At the GGA-PBEsol level, SiC (R3m) shows a density of states within about 0.2 eV of the Fermi level of 0.122 states/eV per atom.
According to MACE-MPA-0 (machine-learned potential), Ag1 Cu2 Ni1 (P4/mmm) has an elastic constant C44 of 82.93 GPa, a Poisson's ratio (Hill average) of 0.335, a longitudinal speed of sound in a polycrystal of 4.574 km/s, a transverse speed of sound in a polycrystal of 2.281 km/s and an elastic Debye temperature of 322.3 K.
According to r²SCAN, Co1 Ni2 Pt2 Si4 (P3m1) (+1% strain along [0001], no Poisson relaxation) has a density of states within about 0.2 eV of the Fermi level of 0.458 states/eV per atom.
At the RPBE level, Cd1 Mn1 Te2 (P-3m1) shows a lowest optical phonon at the zone centre (negative if imaginary) of 54.90 cm⁻¹.
According to PET-MAD-S 1.6 (machine-learned potential), SrMgF4 (R-3m) (remark: without LO-TO splitting) has a highest zone-center phonon frequency of 423 cm-1.
At the GGA-PBEsol level, N2 Sn1 Ti1 (Ima2) shows a volume of 14.8 Å³/atom.
According to PET-OMat-S (machine-learned potential), CsCdF2I (Pmmm) (+0.5% biaxial strain in the (001) plane) has a volume of 28.0 Å³/atom.
At the GGA-PBE level, MnCu5 (P2/m) (+2.25% uniaxial strain along [001]) shows a lattice constant a of 4.459 Å, a lattice constant b of 2.589 Å, a lattice constant c of 6.490 Å, a density of 8.260 g/cm³, a mean distance to the nearest neighbour of 2.575 Å and a shortest distance from Cu to its first shell of neighbours of 2.573 Å.
According to TPSS, Li5PS4Cl2 (Amm2) (-0.75% uniaxial strain along [010]) has a hole mass (harmonic mean over directions) of 1.387 m_e.
At the PET-OMat-S (machine-learned potential) level, Hg1 Mn1 S1 Se1 (P3m1) (at a pressure of 1 GPa) shows a volume of 25.9 Å³/atom.
At the PET-OMat-S (machine-learned potential) level, ordered Si0.5Ge0.5 (P-6m2) (uniaxial strain ∥ [11-20]: -0.8%) shows a volume of 21.9 Å³/atom.
At the rev-vdW-DF2 level, ScGe2SbTe5 (P3m1) (+1.6% uniaxial strain along [1-100]) shows a volume of 29.4 Å³/atom.
According to GGA-PBE, C1 Pb1 Si1 Sn1 (P3m1) has a formation energy of 0.63 eV/atom.
In the lab, unstrained GaAs (F-43m) shows a highest zone-centre phonon of 269 cm⁻¹ (far-infrared ellipsometry). According to DFT-LDA, zinc-blende gallium arsenide ([110]–[001] shear strain: +3%) (remark: without LO-TO splitting) has a highest zone-center phonon frequency of 277 cm-1.
At the GGA-PBEsol level, Ge2 Nb1 O6 Zr1 (P4/mmm) shows a density of states at the Fermi level of 0.400 states/eV per atom.
According to PET-OMAD-S (machine-learned potential), C3 Ge2 Si5 (R3m) has a formation energy of 0.23 eV/atom.